First-principles data

crystal, symmetry, case, theory, result, experiment
(11-20) ScYCS surface, #160, 8.9 Å film, MACE-MPA-0 (machine-learned potential), surface formation energy 1.60 J/m^2, -
CoPtCu2, I4/mmm, -, PET-OMat-S (machine-learned potential), bulk modulus 168 GPa, -
Zn2RbBO3Br2, #155, -, HSE06, calculated maximum gap around the Fermi energy 5.354 eV; calculated HOMO-LUMO gap 5.354 eV, optical gap = 5.79 eV (UV absorption edge)
TiTlCs2Br6, #139, "I atom occupying a Br lattice site, 1 in 18", r2SCAN, total magnetization of the cell 3 μ_B; maximum local spin moment 0.896 μ_B, -